Formula & Space group & System & lab value & Functional & Volume [Å³ per atom] \\
\hline
orthorhombic Cr2Ni & Fmmm, orthorhombic & - & - & DFT (PBEsol) & 11 \\
monoclinic NaLiZrSe3 & C2/m, monoclinic & biaxial ε_∥ = -0.8%, (001) plane & - & PET-MAD-S 1.6 (machine-learned potential) & 22 \\
cubic Ga4P3Sb & P-43m, cubic & - & - & PBEsol+D3 & 22 \\
tetragonal nickel disilicide & P4/mmm, tetragonal & - & NiSi2 (Fm-3m): volume 13.17 Å³/atom (diffraction) & r2SCAN meta-GGA & 13 \\
monoclinic AgAl6 & C2/m, monoclinic & - & - & HSE06 hybrid DFT & 17 \\
monoclinic InGaAl2N4 & C2/m, monoclinic & at 7.5 gigapascals & - & AM05 & 9 \\
TaVN2 & P31m & - & - & HISS & 10 \\
hexagonal WV3C4 & P-6m2, hexagonal & - & - & r2SCAN meta-GGA & 10 \\
trigonal PtPbBiO6 & P312, trigonal & biaxial ε_∥ = -1.2%, (0001) plane & - & vdW-DF3-opt2 & 14 \\
orthorhombic calcium titanium oxide & - & - & volume 11.17 Å³/atom (298 K, diffraction) & vdW-DF2 & 12 \\
tetragonal Ti7Mo & P4/mmm, tetragonal & - & - & DFT (PBEsol) & 16 \\
AgIn2PSe2 & I-4m2 & +1% biaxial strain in the (001) plane & - & DFT-LDA & 26 \\
hexagonal CuAlBi & P63mc, hexagonal & - & - & DFT (PBEsol) & 21 \\
La2Ru2SiGe & Imma & - & - & r2SCAN meta-GGA & 22 \\
B1 aluminum nitride & - & biaxial ε_∥ = +1%, (001) plane & unstrained AlN (P63mc): volume 10.43 Å³/atom (diffraction) & vdW-DF3-opt1 & 8 \\
trigonal dicesium plutonium hexachloride & P-3m1, trigonal & - & volume 32.26 Å³/atom (diffraction) & r2SCAN meta-GGA & 33 \\